| crystal | symmetry | theory | remark | formation enthalpy [eV per atom] | experiment |
|---|---|---|---|---|---|
| ZnSiSb2 | P3m1 | DFT (PBEsol) | - | 0.22 | - |
| SrPtGe3 | I4mm, tetragonal | DFT (PBEsol) | - | -0.67 | - |
| ordered LiCl0.8Br0.2 | I4/mmm, tetragonal | DFT (PBE) | - | -1.87 | - |
| Sn6C5Ge | Cm, monoclinic | PET-OMat-S (machine-learned potential) | - | 0.75 | - |
| ordered NbS0.75SeTe0.25 | P3m1, trigonal | rev-vdW-DF2 | - | -0.93 | - |
| YSc2GaN4 | R-3m, rhombohedral | TPSS | - | -1.42 | - |
| CaCoNiAs2 | I-4m2, tetragonal | DFT (PBEsol) | - | -0.66 | - |
| CrSn2 | Fddd, orthorhombic | DFT (PBEsol) | not the ground state; doubtful: it includes the strain energy of another functional's geometry | 0.12 | - |
| Sr2N | R-3m | r2SCAN meta-GGA | - | -0.71 | - |
| NbTi3O8 | C222, orthorhombic | DFT (PBE) | - | -2.95 | - |
| Sr2Ti2Sb2OF2 | I4/mmm, tetragonal | LAK | doubtful: it includes the strain energy of another functional's geometry | -2.43 | - |
| AlB5As6 | Amm2, orthorhombic | DFT-LDA | doubtful: it includes the strain energy of another functional's geometry | 0.49 | - |
| PbSO4 | Pmn21, orthorhombic | DFT (PBEsol) | - | -1.52 | PbSO4 (anglesite, Pnma): formation enthalpy = -919.94 kJ/mol (298 K) |
| Sr2ZrRuO6 | P4/mbm, tetragonal | DFT-LDA | - | -2.96 | - |
| PtSi | Fm-3m, cubic | PET-MAD-S 1.6 (machine-learned potential) | - | -0.32 | PtSi (Pnma): formation enthalpy = -120 kJ/mol (298.15 K) |
| KBiZr2O6 | Amm2 | DFT (PBE) | doubtful: it includes the strain energy of another functional's geometry | -2.58 | - |